Simulation summary

| formula | symmetry | system | functional | remark | result | experiment |
|---|---|---|---|---|---|---|
| Pd5Ge | C2/m | - | HISS | - | calculated electronic band gap 0.00 eV | - |
| BaCa | Pmmn | on the lattice of BaSr | DFT-PBEsol | - | average nearest-neighbour interatomic distance 4.212 angstrom; average distance from the Ca site to its 12 nearest neighbors 4.261 angstrom | - |
| Co2AlGe2 | P-3m1 | - | HSE12s+SOC | - | density of electronic states g(E) within roughly 0.2 eV on either side of the Fermi level 0.247 states/eV per atom | - |
| InAl5N6 | P31m | - | DFT-PBEsol | - | εs 9.4 | - |
| LaCuAuAg | R3m | - | DFT-r2SCAN | - | ΔHf -0.38 eV atom⁻¹ | - |
| CdZn3S3Te | P3m1 | +1.5% uniaxial strain along [1-100] | PET-MAD-S 1.6 (machine-learned potential) | - | strain energy 1.094 meV/atom; uniaxial normal stress (compression negative) 1.016 GPa | - |
| CsNa2BN2 | I4/mmm | - | rSCAN | - | cell volume per atom 16.6 Å^3/atom | - |
| Ta2SbAsO10 | P-4 | - | DFT-PBEsol | - | polycrystalline shear modulus in the Voigt-Reuss-Hill approximation 52.02 GPa; Hill-averaged Young's modulus 124.5 GPa; maximum zone-centre phonon frequency ω_max of the modelled cell 915.3 1/cm; energy of mixing ΔE_mix (reference states: TaAsO5 and TaSbO5, both in space group P4/n) 18.12 meV/atom; isotropic Poisson ratio (VRH) 0.197; longitudinal wave speed cL in a polycrystal 4.559 km/s | - |
| SiO2 (silicon dioxide) | I-42d | - | r²SCAN+D3(BJ)-ATM | - | εs 3.8 | SiO2 (phase not stated): static permittivity 3.9 |
| HfSn2S2Se4 | P3m1 | - | rVV10 | - | ΔHf -0.68 eV atom⁻¹ | - |
| Bi2S3 (bismuth trisulfide) | R-3c | - | PET-OMat-S+D3(BJ) (machine-learned potential) | - | cell volume per atom 27.1 Å^3/atom | Bi2S3 (Pnma): volume 25.11 Å³/atom (diffraction) |
| Mo2Ge | P4/nmm | - | DFT-PBEsol | without LO-TO splitting | highest optical phonon frequency at Γ 266 1/cm | - |
| InAl3P2As2 | R3m | +2% biaxial strain in the (0001) plane, other dimensions held | DFT-PBEsol | - | εs 12.3 | - |
| InNbO4 (indium orthoniobate) | F-43m | - | SevenNet-0 (machine-learned potential) | - | cell volume per atom 30.6 Å^3/atom | InNbO4 (P2/c): volume 11.96 Å³/atom (diffraction) |
| L12 Pt3In | Pm-3m | - | PET-OMat-S (machine-learned potential) | - | cell volume per atom 16.6 Å^3/atom | volume 15.86 Å³/atom (diffraction) |
| KLaSeTe | R3m | - | DFT-r2SCAN | without LO-TO splitting | highest optical phonon frequency at Γ 159 1/cm | - |
| alpha-ditantalum carbide | P-3m1 | +1.6% biaxial strain in the (11-20) plane | DFT (LDA) | doubtful | mean Fermi velocity ⟨vF⟩ 3.739 10⁵ m/s | - |
| BeHgSn2As4 | I-42m | - | DFT-r2SCAN | - | lowest ω_opt(Γ) (< 0 if imaginary) 46.22 1/cm | - |
| FeIr5 | Cmmm | +1.2% uniaxial strain along [100] | DFT (LDA) | - | density of electronic states g(E) within roughly 0.4 eV on either side of the Fermi level 1.155 states/eV per atom; largest local magnetic moment (spin contribution) 1.740 μB | - |
| Ga2O3 (gallia) | P63/mmc | - | DFT-r2SCAN | - | calculated direct band gap 2.851 eV | Ga2O3 (β, monoclinic, C2/m): smallest direct gap 4.76 eV |
| LaLu5WO12 | P1 | - | PET-OMAD-S (machine-learned potential) | without LO-TO splitting | highest optical phonon frequency at Γ 762 1/cm | - |
| TeSe2 | C2 | -1.5% biaxial strain in the (010) plane | B3LYP | - | calculated electronic band gap 1.70 eV | - |
| Ba2CN2Cl2 | C2/m | - | DFT-PBEsol | - | bulk elastic modulus 40 GPa | - |
| Ba2MgS3 | P-3m1 | - | LMBJ | - | calculated electronic band gap 3.10 eV | - |